* Ti₃Cu₂Zn [#123], constrained to the Sc₃Cu₂Zn lattice: LAK calculated band gap 0.00 eV
* Ca₂HfVN₄ [#10], constrained to the Ca₂HfTaN₄ lattice: PBEsol (remark: doubtful: the cells may be in different spin or electronic states, so their differences needn't come from the stated change) calculated band gap 0.00 eV
* PtSe₂O₈ [#12]: HSE06+D3 calculated band gap 3.69 eV
* NbMn₄In [#216]: r2SCAN calculated band gap 0.00 eV
* VWSe₃Te [#156], constrained to the TaWSe₃Te lattice: HSE06+D3(BJ) (remark: doubtful) calculated band gap 0.38 eV
* KBiTe₂ [#166]: TASK calculated band gap 1.96 eV
* K2GeBr4 [C2/m], +1% biaxial strain in the (001) plane, other dimensions held: B3PW91 calculated band gap 3.53 eV
* PbTiO3 [P21/m], -1.5% biaxial strain in the (100) plane: DD-PBE0+SOC calculated band gap 4.17 eV
* Nb₂Ru₃Co [#166], constrained to the Nb₂Fe₃Co lattice: HSE03 calculated band gap 0.00 eV
* InSbTe₃ [#11]: HSE06 calculated band gap 0.67 eV
* LiRh₂Al [#225], constrained to the MnRh₂Al lattice: HSE06 calculated band gap 0.00 eV
* In₅Al₃P₅As₃ [#156]: DD-PBE0 calculated band gap 1.29 eV
* RbH2SeI [Pmma]: HISS calculated band gap 4.87 eV
* SnTiS₂Se₂ [#156], at a pressure of 6 GPa: TPSSh calculated band gap 0.29 eV
* SrLa₂TiO₆ [#148]: r2SCAN+rVV10 calculated band gap 3.60 eV
* 1T-VSe2 [P-3m1]: vdW-DF-cx calculated band gap 0.00 eV
* PbZnSSe [#156]: MVS calculated band gap 2.02 eV
* Ga₂Al₂NSb₃ [#160]: HSE06 calculated band gap 0.00 eV
* SrIrNiZn [R3m]: HSE06 calculated band gap 0.00 eV
* InGa4P5 [Imm2]: LDA calculated band gap 1.20 eV
* BaSrPb4Te6 [C2/m], -3.6% uniaxial strain along [010], other dimensions held: r2SCAN calculated band gap 1.52 eV
* ZrNi₆Al [#123], (110) in-plane biaxial strain of -1.5%: r2SCAN calculated band gap 0.00 eV
* InAl₄N₅ [#82]: HSE06 calculated band gap 4.13 eV; vs lab value: Al0.8In0.2N (alloy, P63mc): band gap 4.44 eV (film, in the basal plane, 300 K, spectroscopic ellipsometry)
* In3Ga5P2As6 [R3m]: GW (G0W0 from r2SCAN) calculated band gap 0.79 eV
* CsCl-type CoAl, [110]–[001] shear strain: +1.2%: LDA calculated band gap 0.00 eV; vs lab value: unstrained CoAl (Pm-3m): band gap 0 eV (metallic, no gap)
* Ba₂Sr₂Ag₄Sb₃As [#8]: PBEsol (remark: doubtful: it relaxed to a cell whose proportions differ from the given one's by over 8%) calculated band gap 0.00 eV
* InSnS₃ [#162]: GW (G0W0 from HSE06) calculated band gap 1.39 eV
* CdZn₃O₄ [#160], at a pressure of 3 GPa: DD-r2SCANH calculated band gap 2.13 eV; vs lab value: CdZn3O4 (alloy, P63mc): band gap 2.46 eV (film, near-band-edge luminescence)
* iron pyrite (FeS₂), at a pressure of 10 GPa: DSH calculated band gap 2.31 eV
* CsCl-type CoGa, (111) in-plane biaxial strain of +1%: PBEsol+DMFT calculated band gap 0.00 eV
* Fe₄Pd₆ZnAg [#139]: v2-sregTM calculated band gap 0.00 eV
* LaCoNiAs₂ [#119], uniaxial strain ∥ [001]: -1%: optB86b-vdW calculated band gap 0.00 eV